First-principles data

Task: estimate the r2SCAN+D3(BJ) result for an ultrathin sheet of monoclinic As₂O₃ (P2₁) (1L).
Answer: cleaving energy 0.28 J/m²

Task: estimate the DFT (PBEsol) result for the (1 1 0) surface of tetragonal Y₄HfN₅ (I4/m) (16.0 Å thick layer).
Answer: surface energy 1.85 J/m²

Task: estimate the DFT (PBEsol) result for hexagonal Fe₆SiSn₂ (P6̄2m).
Answer: calculated band-gap energy 0.00 eV

Task: estimate the HSEsol result for Be3HgMgZnTe6 (Cm).
Answer: effective mass of electrons 0.47 m0

Q: What does r2SCAN+SOC give for the (0 0 1) surface of monoclinic Ca₂PtAs₂ (C2/m) (9.6 Å thick layer)?
A: The N(E) within ~0.2 eV of EF is 0.540 states/eV per atom.

Task: estimate the HISS result for a thin film exposing the (110) face of Au₈Sb (t ≈ 13 Å, outermost Au atoms replaced with Ag).
Answer: calculated band-gap energy 0.00 eV

Task: estimate the DFT (PBEsol) result for the point defect Ge_Si in hexagonal CaAl₂Si₂ (P6₃/mmc) (1 of 12 replaced).
Answer: N(E) within ~0.4 eV of EF 0.214 states/eV per atom

Task: estimate the DFT (PBEsol) result for tetragonal RhPt₂CuAl₈ (P422).
Answer: N(E) within ~0.4 eV of EF 0.410 states/eV per atom

Task: estimate the DFT (PBEsol) result for the point defect Mn_Ru in tetragonal Ta₂W₂Ru (I4/mmm) (1 of 5 replaced).
Answer: ΔE_sub 0.12 eV

Task: estimate the HSE06 hybrid DFT result for the point defect P_N (next to 6 Hf) in rhombohedral Hf₂Ti₂VN₅ (R3̄m) (dopant: P, 6.67%).
Answer: spin polarization near the Fermi level -12.24 %, total spin magnetic moment of the cell 4.512 μB and highest spin moment of any atom 1.602 μB

Task: estimate the r2SCAN meta-GGA result for Sr substituting for Ca in CaCo2As2 (Cmme) (1 in 6).
Answer: N(E) within ~0.4 eV of EF 0.657 states/eV per atom, spin polarization near the Fermi level -7.50 %, total spin magnetic moment of the cell 4.509 μB and highest spin moment of any atom 0.950 μB

Q: What does HISS give for the (1 0 0) surface of tetragonal CsTl₂NbTe₄ (I4̄2m) (8.2 Å thick layer)?
A: The E_vac − E_CBM is 3.64 eV.

Task: estimate the DFT (PBEsol) result for FeIr4Rh3 (C2/m).
Answer: bulk modulus 318 GPa

Task: estimate the HSE06 hybrid DFT result for the (112̄0) surface of rhombohedral CsScS₂ (R3m) (13.4 Å thick layer).
Answer: mean nearest-neighbour (NN) spacing 2.721 Å, separation of the film's two opposite outermost atomic planes 13.52 Å and shortest nearest-neighbor distance 2.412 Å

Q: What does r2SCAN+SOC give for orthorhombic Ag₂Ga₃Sn₃ (C222)?
A: The calculated band-gap energy is 0.00 eV.

Task: estimate the BLYP+D3(BJ) result for the point defect Bi_S in triclinic Na₂HSI (P1̄) (1 of 6 replaced) (remark: doubtful).
Answer: total spin magnetic moment of the cell 0.109 μB and highest spin moment of any atom 0.076 μB

Experimentally, undoped AgAlTe2 (I-42d) has a band gap of 2.27 eV (300 K, room-temperature measurement quoted from Tell et al.).
Q: What does HSE06 hybrid DFT give for the point defect As_Te in chalcopyrite AgAlTe₂ (1 of 16 replaced)?
A: The calculated max. energy gap near EF is 1.516 eV, the calculated HOMO-LUMO gap is 0.461 eV, the total spin magnetic moment of the cell is 1 μB and the highest spin moment of any atom is 0.302 μB.

Task: estimate the DFT (PBEsol) result for the point defect Gd_Rh in Rh (1 of 27 replaced).
Answer: a 3.811 Å, ⟨dNN⟩ (dopant site, 12-fold coordination) 2.730 Å and ΔV/V (per-atom volumes) 2.519 %

Task: estimate the r2SCAN+rVV10 result for rhombohedral Mn₂Cr₃FeO₈ (R3̄m).
Answer: highest spin moment of any atom 4.038 μB

Task: estimate the rMS-RPBEl result for the (0 0 1) surface of monoclinic InGaAl₂O₆ (C2/c) (10.4 Å thick layer) (remark: doubtful: it includes the strain energy of another functional's geometry).
Answer: surface energy 0.84 J/m²

In the lab, Ga0.5In0.5As (alloy, F-43m) shows a band gap of 0.72 eV (polycrystal, 300 K, direct, n = 5e16 to 2.5e18 cm-3, photoconductivity).
Task: estimate the GW (G0W0@HSE06) result for orthorhombic InGaAs₂ (Cmmm).
Answer: calculated band-gap energy 0.89 eV

Task: estimate the HSE06 hybrid DFT result for the point defect Nb_Pt in moncheite (PtTe₂) (dopant: Nb, 11.1%).
Answer: N(E) within ~0.4 eV of EF 0.282 states/eV per atom

Task: estimate the DFT (PBEsol) result for the point defect Vac_Au× (next to 1 Ag, 5 Au, 3 In and 1 Sb) in monoclinic Au₆AgIn₂Sb (Cm) (simulation box of 30 atoms).
Answer: N(E) within ~0.4 eV of EF 0.335 states/eV per atom

Task: estimate the r2SCAN+D3(BJ)-ATM result for the point defect P_Sb in tetragonal Ca₄InSb (P4/mmm) (1 of 4 replaced).
Answer: N(E) within ~0.4 eV of EF 0.349 states/eV per atom

Q: What does r2SCAN meta-GGA give for the point defect Rh_Ge× in rhombohedral La₂Rh₃Ge (R3̄m) (simulation box of 24 atoms)?
A: The average displacement of first-nearest-neighbor atoms away from the defect site is 0.070 Å and the maximum atomic displacement in the host lattice is 0.122 Å.

Q: What does HSE06 hybrid DFT give for rhombohedral Hf₂Zr₂WC₅ (R3m)?
A: The N(E) within ~0.4 eV of EF is 0.161 states/eV per atom.

Q: What does HISS give for the point defect P_N in tetragonal SrIrBN (P4/nmm) (1 of 8 replaced)?
A: The N(E) within ~0.4 eV of EF is 0.303 states/eV per atom.

Task: estimate the PET-OMAD-S (machine-learned potential) result for tetragonal Cd₅SSe₄ (I4̄).
Answer: C44 21.24 GPa, isotropic Poisson ratio (VRH) 0.375, longitudinal sound velocity vl (polycrystalline) 3.622 km/s, polycrystalline shear wave velocity 1.621 km/s and elastic Debye temperature θD 180.5 K

Q: What does HISS give for the (112̄0) surface of trigonal Ac₂S₂Te (P3̄m1) (4.8 Å thick layer)?
A: The calculated band-gap energy is 3.12 eV.

Task: estimate the MS-B86bl result for the (1 0 0) surface of tetragonal La₂Rh₂In (P4/mbm) (11.4 Å thick layer).
Answer: calculated band-gap energy 0.00 eV

Task: estimate the DFT (PBEsol) result for tetragonal LiAgAlGaS₄ (I4̄).
Answer: ε∞ (isotropic average) 5.629, isotropically averaged refractive index n(λ → ∞) 2.373 and optical anisotropy Δn (ne − no) 0.003

Q: What does r2SCAN meta-GGA give for the point defect Vac_Sn× in monoclinic CsKZnSn (P2₁/m) (simulation box of 32 atoms)?
A: The average displacement of first-nearest-neighbor atoms away from the defect site is -0.062 Å and the maximum atomic displacement in the host lattice is 0.480 Å.